Crystal; Space group; Case; Method; Result; measured
CdCs2HP; P21/m, monoclinic; -; PET-OMat-S (machine-learned potential); lowest Γ-point phonon frequency excluding acoustic modes (imaginary reported as negative) 31.01 cm-1; -
AsTeU; P4/nmm, tetragonal; +4.5% isotropic strain within the (001) plane; GGA-PBEsol; magnetization M 0.7 μB/atom; unstrained AsTeU (I4/mmm): saturation moment per atom 0.43 μB (magnetization)